DFT results

r²SCAN gives trirutile WV2O6 a lattice parameter a of 4.622 angstrom and a cell parameter along the c axis of 8.862 angstrom. When WV2O6 (P42/mnm) is measured, a = 4.633 Å (295 K, powder X-ray diffraction). r²SCAN+D3(BJ) predicts that trigonal HfNbSnS6 in P312 has a lattice parameter a of 6.292 angstrom, a cell parameter along the c axis of 5.770 angstrom, a density ρ of 4.890 g/cc, an average nearest-neighbour interatomic distance of 2.499 angstrom and an average interlayer spacing of 5.770 angstrom. r²SCAN predicts that a vanadium-on-Nb substitution (site 2 of 3) in tetragonal Nb5Ir4Zn in P4/mmm (sublattice concentration 1/20) has a lattice parameter a of 2.854 angstrom, a cell parameter along the c axis of 19.35 angstrom, an average of the 12 shortest interatomic distances from the doping site of 2.780 angstrom and a ΔV_atom/V_atom of -0.632 %. PBEsol predicts that ε-Au3In (remark: doubtful: the k-mesh, or the interpolation on it, may be too coarse) has a lattice parameter a of 4.686 angstrom, a lattice parameter b of 5.890 angstrom and a cell parameter along the c axis of 5.189 angstrom. As measured, it has a = 4.746, b = 5.864, c = 5.168 Å (X-ray diffraction, on the paper's own axes). r²SCAN+rVV10 predicts that Ti_Sb (site 1 of 2) in rhombohedral GeSb2Te4 (GST124) in R3m (sublattice concentration 1/8) has a lattice parameter a of 4.206 angstrom, a cell parameter along the c axis of 42.76 angstrom, an average of the 6 shortest interatomic distances from the doping site of 2.870 angstrom and a ΔV_atom/V_atom of -1.062 %. r²SCAN predicts that B substituting for C (next to 3 Ti and 3 V) in Ti5V3C2N2 in Cm (1 in 4) has a lattice parameter a of 6.962 angstrom, a lattice parameter b of 6.857 angstrom, a cell parameter along the c axis of 6.054 angstrom, an average of the 6 shortest interatomic distances from the doping site of 2.109 angstrom and a ΔV_atom/V_atom of 1.111 %. r²SCAN predicts that Ni_Mn in tetragonal Hf3Mn2Ir in P4/mmm (sublattice concentration 1/8) has a lattice parameter a of 3.177 angstrom, a cell parameter along the c axis of 9.579 angstrom, an average of the 8 shortest interatomic distances from the doping site of 2.752 angstrom and a ΔV_atom/V_atom of -0.321 %. r²SCAN predicts that Si substituting for C (site 1 of 2) in Ta3Nb4C2N5 in P3m1 (16.7% Si) has a lattice parameter a of 2.996 angstrom, a cell parameter along the c axis of 20.27 angstrom, an average of the 6 shortest interatomic distances from the doping site of 2.388 angstrom and a ΔV_atom/V_atom of 2.281 %. r²SCAN gives Ag2SiS3 in Cmc21 a lattice parameter a of 11.55 angstrom, a lattice parameter b of 7.051 angstrom and a cell parameter along the c axis of 6.283 angstrom. r²SCAN predicts that rhombohedral CuInSi2O6 in R3 has a lattice parameter a of 4.802 angstrom and a cell parameter along the c axis of 14.68 angstrom. r²SCAN predicts that La_Sr in monoclinic Sr2VPO7 in Cm (sublattice concentration 1/6) has a lattice parameter a of 7.413 angstrom, a lattice parameter b of 9.635 angstrom, a cell parameter along the c axis of 4.875 angstrom, an average of the 6 shortest interatomic distances from the doping site of 2.426 angstrom and a ΔV_atom/V_atom of -0.229 %. r²SCAN gives Ti2In5 in P4/mbm a lattice parameter a of 10.03 angstrom and a cell parameter along the c axis of 2.990 angstrom. In the lab, it shows a = 10.004, c = 2.998 Å (single crystal, X-ray diffraction). r²SCAN predicts that P_C (next to 3 Hf and 3 Ti) in rhombohedral HfWTi2C4 in R-3m (sublattice concentration 1/16) has a lattice parameter a of 3.156 angstrom, a cell parameter along the c axis of 30.77 angstrom, an average of the 6 shortest interatomic distances from the doping site of 2.383 angstrom and a ΔV_atom/V_atom of 2.980 %. HSE06 predicts that tetragonal Pb2FeTaO6 (lead iron tantalate) in I4/m (remark: not the ground state) has a lattice parameter a of 5.629 angstrom, a cell parameter along the c axis of 8.035 angstrom, a density ρ of 9.747 g/cc, an average nearest-neighbour interatomic distance of 2.124 angstrom and a minimum nearest-neighbour distance of 1.985 angstrom. HSE06 gives Se_O (6-fold site) in A-type yttria in P-3m1 (sublattice concentration 1/27) a lattice parameter a of 3.666 angstrom, a cell parameter along the c axis of 5.989 angstrom, an average of the 6 shortest interatomic distances from the doping site of 2.748 angstrom and a ΔV_atom/V_atom of 3.651 %. r²SCAN+D3(BJ) gives orthorhombic ordered Mo0.75W0.25S2 in Imm2 a lattice parameter a of 3.169 angstrom, a lattice parameter b of 24.71 angstrom, a cell parameter along the c axis of 5.489 angstrom, a density ρ of 5.625 g/cc, an average nearest-neighbour interatomic distance of 2.400 angstrom and a mean bond length at the S site for 3-fold coordination of 2.401 angstrom.